Simulation summary

| Compound | Space group | System | Functional | Remark | Result | lab value |
|---|---|---|---|---|---|---|
| FeNiTe2 | P-3m1 | -4.5% biaxial strain in the (10-10) plane | LDA | - | atomic volume 16.3 Å³/atom | - |
| TiGeSi | F222, #22 | -3% [001] uniaxial strain | PBE | - | first-shell Ti bond distance (max.) 2.873 Å; avg. transverse strain ε$_T$ 0.647 % | - |
| CoGa$_3$ | P4$_2$/mnm, #136 | -1.5% [001] uniaxial strain | PBEsol | - | unit cell dimension a 6.193 Å; unit cell dimension c 6.257 Å; mass per unit volume 7.421 g cm⁻³; nearest-neighbor distance averaged over all atoms 2.339 Å; smallest first-neighbour distance of gallium 2.336 Å; first-shell Ga bond distance (max.) 2.840 Å | unstrained CoGa3 (P42/mnm): a = 6.26, c = 6.26 Å (diffraction) |
| alpha-LiGaO2 | R-3m | +2.4% uniaxial strain along [11-20], other dimensions held | PBEsol | without LO-TO splitting | highest-frequency Γ mode without LO–TO splitting 552 1/cm | - |